{"formula": "baddeleyite-type TiO2", "sg": "P21/c", "case": "Y at the Ti position, 25% Y doping", "xc": "TASK", "computed largest eigenvalue gap in the neighborhood of the Fermi level [eV]": 1.849, "computed energy of the lowest unoccupied state relative to the highest occupied state [eV]": 1.347, "measured": "undoped TiO2 (anatase, I41/amd): band gap 3.2 eV (bulk)"}
{"formula": "Ge7SSe2Te4", "sg": "Cm", "case": "As substituting for Te (site 2 of 4), 1 in 12", "xc": "LAK", "computed largest eigenvalue gap in the neighborhood of the Fermi level [eV]": 0.432, "computed energy of the lowest unoccupied state relative to the highest occupied state [eV]": 0.000}
{"formula": "Rb2MgCdF6", "sg": "P4/mmm", "case": "neutral Cd monovacancy, 40-site supercell", "xc": "PBEsol", "remark": "doubtful: the moment doesn't fit the electron count, so bands are partly filled on this k-mesh", "computed largest eigenvalue gap in the neighborhood of the Fermi level [eV]": 5.015, "computed energy of the lowest unoccupied state relative to the highest occupied state [eV]": 0.000}
{"formula": "CaTiGeO5", "sg": "C2/c", "case": "Pb at the Ge position, 1/4 substitution", "xc": "PBEsol", "computed largest eigenvalue gap in the neighborhood of the Fermi level [eV]": 1.945, "computed energy of the lowest unoccupied state relative to the highest occupied state [eV]": 1.945}
{"formula": "BaUSi2O8", "sg": "Cmcm", "case": "neutral Si self-interstitial, 24-site supercell", "xc": "HSE06", "remark": "doubtful", "computed largest eigenvalue gap in the neighborhood of the Fermi level [eV]": 0.909, "total spin magnetic moment of the cell [μB]": 2}
{"formula": "In6AlP7", "sg": "Cm", "xc": "r2SCAN+rVV10", "computed largest eigenvalue gap in the neighborhood of the Fermi level [eV]": 1.278, "computed energy of the lowest unoccupied state relative to the highest occupied state [eV]": 1.278}
{"formula": "YAgHfS4", "sg": "Imma", "case": "Ta substituting for Hf, 12.5% Ta", "xc": "PBEsol", "computed largest eigenvalue gap in the neighborhood of the Fermi level [eV]": 0.335, "computed energy of the lowest unoccupied state relative to the highest occupied state [eV]": 0.000}
{"formula": "BaMgBiH", "sg": "P3m1", "xc": "GW (G₀W₀@HSE06)", "computed largest eigenvalue gap in the neighborhood of the Fermi level [eV]": 2.317, "computed energy of the lowest unoccupied state relative to the highest occupied state [eV]": 2.317}
{"formula": "Al6As5Sb", "sg": "R3", "case": "neutral Sb-on-As antisite (site 3 of 3), 48-site supercell", "xc": "HSE06", "computed largest eigenvalue gap in the neighborhood of the Fermi level [eV]": 2.002, "computed energy of the lowest unoccupied state relative to the highest occupied state [eV]": 2.002}
{"formula": "Ge6S3Se2Te", "sg": "Cm", "case": "Cl at the Se position (site 2 of 2), 1/6 substitution", "xc": "HSE06", "computed largest eigenvalue gap in the neighborhood of the Fermi level [eV]": 0.346, "computed energy of the lowest unoccupied state relative to the highest occupied state [eV]": 0.000}
{"formula": "GaAl5P6", "sg": "P-4m2", "case": "neutral P vacancy (site 2 of 3), 48-atom cell", "xc": "AM05", "remark": "doubtful", "computed largest eigenvalue gap in the neighborhood of the Fermi level [eV]": 0.962}
{"formula": "AsNbO4", "sg": "P21", "case": "neutral O monovacancy (site 2 of 4), 24-site supercell", "xc": "HSE06", "computed largest eigenvalue gap in the neighborhood of the Fermi level [eV]": 2.228, "computed energy of the lowest unoccupied state relative to the highest occupied state [eV]": 2.228}
{"formula": "BaTl2S2", "sg": "R-3m", "xc": "rVV10", "computed largest eigenvalue gap in the neighborhood of the Fermi level [eV]": 1.613, "computed energy of the lowest unoccupied state relative to the highest occupied state [eV]": 1.613}
{"formula": "Ga3AlP3Sb", "sg": "Pmm2", "xc": "PBEsol+D3", "computed largest eigenvalue gap in the neighborhood of the Fermi level [eV]": 0.727, "computed energy of the lowest unoccupied state relative to the highest occupied state [eV]": 0.727}
{"formula": "Mn2InTaO6", "sg": "R3", "case": "neutral Ta-on-Mn antisite (6-fold site), 40-atom cell", "xc": "PBEsol", "remark": "doubtful: the moment doesn't fit the electron count, so bands are partly filled on this k-mesh", "computed largest eigenvalue gap in the neighborhood of the Fermi level [eV]": 0.311, "computed energy of the lowest unoccupied state relative to the highest occupied state [eV]": 0.000}
{"formula": "MnNiF6", "sg": "R-3", "case": "Mg substituting for Mn, 1 in 4", "xc": "HSE06", "remark": "doubtful: the run may have ended in a false, metastable or unconverged electronic or spin state", "computed largest eigenvalue gap in the neighborhood of the Fermi level [eV]": 1.860, "computed energy of the lowest unoccupied state relative to the highest occupied state [eV]": 0.000, "total spin magnetic moment of the cell [μB]": 15, "maximum site-projected spin moment [μB]": 2.974}
{"formula": "Cd5S3Te2", "sg": "Cm", "case": "As at the S position (site 2 of 3), 1/9 substitution", "xc": "N12", "remark": "doubtful: the moment doesn't fit the electron count, so bands are partly filled on this k-mesh", "computed largest eigenvalue gap in the neighborhood of the Fermi level [eV]": 0.349, "computed energy of the lowest unoccupied state relative to the highest occupied state [eV]": 0.000, "measured": "CdS0.6Te0.4 (alloy): optical gap 1.54 eV (film, direct allowed transition, Tauc plot)"}
{"formula": "B8 MgTe", "case": "Rh at the Mg position, 1/18 substitution", "xc": "HSE06", "computed largest eigenvalue gap in the neighborhood of the Fermi level [eV]": 0.301, "computed energy of the lowest unoccupied state relative to the highest occupied state [eV]": 0.000, "total spin magnetic moment of the cell [μB]": 1, "maximum site-projected spin moment [μB]": 0.841, "measured": "undoped MgTe (F-43m): band gap 3.67 eV (2 K)"}
{"formula": "CuBSe2", "sg": "Pna21", "case": "Te at the Se position (site 1 of 2), 1/16 substitution", "xc": "HSE06", "computed largest eigenvalue gap in the neighborhood of the Fermi level [eV]": 2.554, "computed energy of the lowest unoccupied state relative to the highest occupied state [eV]": 2.554}
{"formula": "K2SiAs2", "sg": "Ibam", "case": "Se at the As position, 1/12 substitution", "xc": "r2SCANh", "remark": "doubtful", "computed largest eigenvalue gap in the neighborhood of the Fermi level [eV]": 1.035}
{"formula": "Zn5STe4", "sg": "Cm", "case": "Ga at the Zn position (next to 4 Te), 1/25 substitution", "xc": "LDA", "computed largest eigenvalue gap in the neighborhood of the Fermi level [eV]": 0.761, "computed energy of the lowest unoccupied state relative to the highest occupied state [eV]": 0.000}
{"formula": "InAl3N4", "sg": "Amm2", "case": "neutral N monovacancy (next to 3 Al and 1 In), 32-site supercell", "xc": "TM", "computed largest eigenvalue gap in the neighborhood of the Fermi level [eV]": 1.841, "computed energy of the lowest unoccupied state relative to the highest occupied state [eV]": 0.000}
{"formula": "ZrSn3S8", "sg": "P3m1", "xc": "r2SCAN+rVV10", "computed largest eigenvalue gap in the neighborhood of the Fermi level [eV]": 1.400, "computed energy of the lowest unoccupied state relative to the highest occupied state [eV]": 1.400}
{"formula": "Ga3AlAs4", "sg": "P3m1", "case": "neutral Al-on-Ga antisite (site 3 of 6), 48-site supercell", "xc": "MN12-SX", "computed largest eigenvalue gap in the neighborhood of the Fermi level [eV]": 1.492, "computed energy of the lowest unoccupied state relative to the highest occupied state [eV]": 1.492, "measured": "Ga0.75Al0.25As (alloy, F-43m): band gap 1.81 eV (film, 300 K, direct, reflectivity)"}
{"formula": "Sr3Bi2S4Te2", "sg": "R-3m", "xc": "HISS", "computed largest eigenvalue gap in the neighborhood of the Fermi level [eV]": 1.756, "computed energy of the lowest unoccupied state relative to the highest occupied state [eV]": 1.756}
{"formula": "CsLiZrF6", "sg": "P312", "xc": "HSE06", "computed largest eigenvalue gap in the neighborhood of the Fermi level [eV]": 9.091, "computed energy of the lowest unoccupied state relative to the highest occupied state [eV]": 9.091}
{"formula": "Ba2SrNBi", "sg": "P2/m", "xc": "PBE0", "computed largest eigenvalue gap in the neighborhood of the Fermi level [eV]": 0.908, "computed energy of the lowest unoccupied state relative to the highest occupied state [eV]": 0.908}
{"formula": "chalcopyrite CuAlS2", "sg": "I-42d", "case": "B at the Al position, 25% B doping", "xc": "r2SCANh", "computed largest eigenvalue gap in the neighborhood of the Fermi level [eV]": 2.876, "computed energy of the lowest unoccupied state relative to the highest occupied state [eV]": 2.876, "measured": "undoped CuAlS2 (chalcopyrite, I-42d): band gap 3.5 eV (direct)"}
{"formula": "W3MoSe3Te5", "sg": "Cm", "case": "Nb substituting for W (site 2 of 3), 1 in 6", "xc": "HSE06", "computed largest eigenvalue gap in the neighborhood of the Fermi level [eV]": 0.760, "computed energy of the lowest unoccupied state relative to the highest occupied state [eV]": 0.000}
{"formula": "beta-Sr2SiO4", "sg": "P21/c", "case": "K substituting for Sr (8-fold site), 1 in 8", "xc": "HSE06", "computed largest eigenvalue gap in the neighborhood of the Fermi level [eV]": 4.587, "computed energy of the lowest unoccupied state relative to the highest occupied state [eV]": 1.297, "total spin magnetic moment of the cell [μB]": 1, "maximum site-projected spin moment [μB]": 0.402}
{"formula": "GeSi2", "sg": "Pmna", "case": "Al at the Si position (next to 4 Si), 1/16 substitution", "xc": "HSE06", "remark": "doubtful: the k-points may have missed a band edge, or a crossing of bands", "computed largest eigenvalue gap in the neighborhood of the Fermi level [eV]": 0.871}
{"formula": "BaCoP2O7", "sg": "P-1", "case": "Sb substituting for P (site 2 of 2), 1 in 8", "xc": "HSE06", "computed largest eigenvalue gap in the neighborhood of the Fermi level [eV]": 4.343, "total spin magnetic moment of the cell [μB]": 12, "maximum site-projected spin moment [μB]": 2.693}